{"formula": "tetragonal CuMg2O2Cl2", "sg": "I4/mmm, tetragonal", "xc": "r2SCAN+rVV10", "formation energy [eV atom⁻¹]": -1.70}
{"formula": "rhombohedral CeYb4O5", "sg": "R-3m, rhombohedral", "xc": "r2SCAN+U", "remark": "the magnetic order is undecided", "net magnetic moment μ [Bohr magnetons per atom]": 0.12}
{"formula": "Ag2Se", "sg": "Cmc21", "xc": "r2SCAN+rVV10", "net magnetic moment μ [Bohr magnetons per atom]": 0.00}
{"formula": "TbNiIn", "sg": "P-62m", "xc": "GGA-PBE", "shear modulus [GPa]": 31.5, "modulus of elasticity in tension [GPa]": 84}
{"formula": "hexagonal BaAuBi", "sg": "P63/mmc, hexagonal", "xc": "HSE", "net magnetic moment μ [Bohr magnetons per atom]": 0.00}
{"formula": "rhombohedral NiF3", "sg": "R-3, rhombohedral", "case": "transition: Curie", "xc": "r2SCAN linear response, Monte Carlo", "Curie temperature from linear-response exchange parameters [K]": 106}
{"formula": "β-ZrNCl", "xc": "r2SCAN+rVV10", "ρ [g cm⁻³]": 4.50, "decomposition energy (negative if stable) [meV per atom]": -194, "atomisation energy per atom [eV atom⁻¹]": 6.22}
{"formula": "tetragonal VGa", "sg": "I41/amd, tetragonal", "xc": "r²SCAN", "shear modulus [GPa]": 64, "modulus of elasticity in tension [GPa]": 170}
{"formula": "monoclinic Pt3VO8", "sg": "C2/m, monoclinic", "xc": "r²SCAN", "ρ [g cm⁻³]": 10.02, "decomposition energy (negative if stable) [meV per atom]": 12, "atomisation energy per atom [eV atom⁻¹]": 4.85}
{"formula": "cubic Cu3NiS4", "sg": "P-43m, cubic", "xc": "r²SCAN", "formation energy [eV atom⁻¹]": -0.23}
{"formula": "K2NbHO3", "sg": "I4mm", "xc": "r²SCAN", "net magnetic moment μ [Bohr magnetons per atom]": 0.00}
{"formula": "AgCdCrF5", "sg": "Pmmm", "xc": "r2SCAN+U", "volume per atom [Å³/atom]": 17.8}
{"formula": "YCrSiO5", "sg": "C2/c", "xc": "r2SCAN+U", "net magnetic moment μ [Bohr magnetons per atom]": 0.00}
{"formula": "GdPdGa2", "sg": "Cmcm", "xc": "r²SCAN", "volume per atom [Å³/atom]": 18.6}
{"formula": "Ba2VSeS4", "sg": "P-1", "xc": "r2SCAN+rVV10", "formation energy [eV atom⁻¹]": -1.69}
{"formula": "cubic KBaLaWO6", "sg": "F-43m, cubic", "xc": "r²SCAN", "volume per atom [Å³/atom]": 15.8}
{"formula": "orthorhombic CoPd2", "sg": "Immm, orthorhombic", "xc": "r²SCAN", "formation energy [eV atom⁻¹]": 0.01}
{"formula": "monoclinic Ca2Mn3O8", "sg": "C2/m, monoclinic", "xc": "r2SCAN+rVV10", "ρ [g cm⁻³]": 4.20, "decomposition energy (negative if stable) [meV per atom]": -26, "atomisation energy per atom [eV atom⁻¹]": 5.47}
{"formula": "KSnAs", "sg": "P63mc", "xc": "r²SCAN", "ρ [g cm⁻³]": 4.07, "decomposition energy (negative if stable) [meV per atom]": -37, "atomisation energy per atom [eV atom⁻¹]": 2.81}
{"formula": "orthorhombic CaMn2Br6", "sg": "Pnnm, orthorhombic", "xc": "r2SCAN+U+rVV10", "volume per atom [Å³/atom]": 28.1}
{"formula": "monoclinic ordered Zr0.5Ti0.5NCl", "sg": "P21/m, monoclinic", "case": "NSP calculation", "xc": "r2SCAN+rVV10", "calculated bandgap energy [eV]": 1.47}
{"formula": "monoclinic Rb6V11O28", "sg": "Cm, monoclinic", "xc": "r2SCAN+U", "formation energy [eV atom⁻¹]": -2.42}
{"formula": "monoclinic La3BiS6", "sg": "P21/m, monoclinic", "xc": "r2SCAN+rVV10", "formation energy [eV atom⁻¹]": -2.01}
{"formula": "tetragonal Eu2WO2N2", "sg": "I4/mmm, tetragonal", "xc": "the Hubbard-I limit (on PBEsol, with multiplets scaled to measurement)", "f-ion valence in the Hubbard-I approximation": 2}
{"formula": "tetragonal SnBrF", "sg": "P4/nmm, tetragonal", "xc": "GW (G₀W₀@r2SCAN)", "calculated bandgap energy [eV]": 3.39}
{"formula": "rhombohedral Ba2NF", "sg": "R-3m, rhombohedral", "xc": "HSE", "formation energy [eV atom⁻¹]": -1.78}
{"formula": "CsSnBr2F", "sg": "Cm", "xc": "HSE", "net magnetic moment μ [Bohr magnetons per atom]": 0.00}
{"formula": "monoclinic Ta2SiTe4", "sg": "P21/c, monoclinic", "xc": "r²SCAN", "ρ [g cm⁻³]": 7.81, "decomposition energy (negative if stable) [meV per atom]": -23, "atomisation energy per atom [eV atom⁻¹]": 4.69}
{"formula": "LaZn2Al2", "sg": "I4/mmm", "xc": "GGA-PBE", "formation energy [eV atom⁻¹]": -0.46}
{"formula": "rhombohedral RbMoN2", "sg": "R-3m, rhombohedral", "xc": "GGA-PBE", "net magnetic moment μ [Bohr magnetons per atom]": 0.00}
{"formula": "monoclinic Lu2SbO3Br3", "sg": "C2/m, monoclinic", "xc": "HSE", "calculated smallest direct gap [eV]": 3.86}
{"formula": "SrP2", "sg": "P21/c", "observed": "smallest direct gap 1.5 eV (UV-vis spectroscopy)", "xc": "HSE", "calculated smallest direct gap [eV]": 1.70}